Simulation summary

sodium cadmium tin chloride (Na2CdSnCl6) [No. 146]
functional: WC
atomic volume: 26 Å^3/atom

intermetallic Nb8Pt [No. 69]
functional: SCAN+rVV10
atomic volume: 17 Å^3/atom

CuAgC4N6 [No. 38]
functional: PBEsol
atomic volume: 14 Å^3/atom

Ge2H8N2 [P21/c], at 2 GPa
functional: MACE-MPA-0+D3(BJ) (machine-learned potential)
atomic volume: 10 Å^3/atom

FeZnPb2O6 [R3], +3% uniaxial strain along [0001]
functional: PET-OMat-S (machine-learned potential)
atomic volume: 13 Å^3/atom

r-TiAl2, +2% biaxial strain in the (001) plane
functional: PBEsol
atomic volume: 16 Å^3/atom
measured: unstrained TiAl2 (Cmmm): volume = 16.09 Å³/atom (diffraction)

titanium molybdenum silicide (Ti4MoSi3) [No. 65], at 2 GPa
functional: PBEsol
atomic volume: 14 Å^3/atom

beryllium diphosphide [No. 14], -0.5% biaxial strain in the (010) plane
functional: PBEsol
atomic volume: 16 Å^3/atom